DFT results

1. Ag2CdSiS4 [I-42m]: optPBE-vdW V/N 23.1 Å³ per atom
2. Cd4HgS4Te [I-4m2]: r²SCAN V/N 27.3 Å³ per atom
3. Sc2CoPd [P4/mmm]: rMS-RPBEl V/N 17.0 Å³ per atom
4. InAl3P4 [Pmm2]: B1WC V/N 21.3 Å³ per atom
5. TiGeO4 [Cmmm]: BLYP V/N 10.7 Å³ per atom
6. Cd4ZnGa [P4/mmm]: SevenNet-0 (machine-learned potential) V/N 21.3 Å³ per atom
7. MoCo5 [P-62m]: r²SCAN (remark: doubtful) V/N 11.3 Å³ per atom
8. Mo2SSe2Te [R3m], -2.4% biaxial strain in the (0001) plane: MACE-MPA-0+D3(BJ) (machine-learned potential) V/N 19.7 Å³ per atom
9. Ge3Sn2S3Se2 [R3m], at 2 GPa: optB88-vdW V/N 23.6 Å³ per atom
10. SiGe5 [Imm2]: rSCAN V/N 22.5 Å³ per atom
11. MgAs2 [I4_122]: GGA-PBEsol V/N 23.7 Å³ per atom
12. TaNi2Si2 [I4/mmm]: r²SCAN V/N 12.6 Å³ per atom
13. β1-Cu3Al [Fm-3m], +1.5% uniaxial strain along [111]: GGA-PBEsol V/N 12.1 Å³ per atom
14. WPd3 [P63/mmc]: LDA V/N 14.3 Å³ per atom
15. YbPtSb [F-43m]: GGA-PBEsol V/N 23.1 Å³ per atom
16. MgGeN2 [R3m]: r²SCAN V/N 11.9 Å³ per atom
17. InGa3Sb2As2 [Pmm2]: GGA-PBEsol V/N 26.9 Å³ per atom
18. ordered Si0.5Sn0.5 [I2_12_12_1]: r²SCAN V/N 26.8 Å³ per atom
19. HI [Cmc2_1], at 1 GPa: r2SCAN+D4 V/N 25.5 Å³ per atom [measured: HI (C2/c) at ambient pressure: volume 28.91 Å³/atom (diffraction)]
20. KNaCdO2 [C2/m]: MACE-MPA-0 (machine-learned potential) V/N 18.0 Å³ per atom
21. SrZn2Pd3 [P6/mmm]: optB88-vdW V/N 18.7 Å³ per atom
22. ordered ScGa0.5Al0.5 [Pmma]: GGA-PBEsol V/N 18.4 Å³ per atom
23. ordered Ge0.2Si0.8C [I-4]: GFN1-xTB (tight binding) V/N 11.5 Å³ per atom
24. Cd2Be2S3Se [R3m], -1% uniaxial strain along [1-100]: MACE-MPA-0 (machine-learned potential) V/N 20.8 Å³ per atom
25. W2AlInO8 [Cm]: PET-OMat-S (machine-learned potential) (remark: doubtful: it relaxed to a cell whose proportions differ from the given one's by over 8%) V/N 11.6 Å³ per atom
26. Ba3As2 [P-3m1]: LDA V/N 35.6 Å³ per atom
27. B2 CoGa [Pm-3m], +1% biaxial strain in the (111) plane: LAK V/N 12.2 Å³ per atom [measured: unstrained CoGa (Pm-3m): volume 11.98 Å³/atom (diffraction)]
28. Sn2Ge2SSe3 [R3m]: r²SCAN V/N 25.3 Å³ per atom
29. FeSi-type RuSi, +1.5% uniaxial strain along [001]: HISS V/N 12.7 Å³ per atom
30. Ca2Au [Cmce]: HSE V/N 34.6 Å³ per atom
31. Ti3In [Pm-3n]: r²SCAN V/N 17.9 Å³ per atom
32. ordered MgS0.25Se0.75 [R3m]: LDA V/N 24.5 Å³ per atom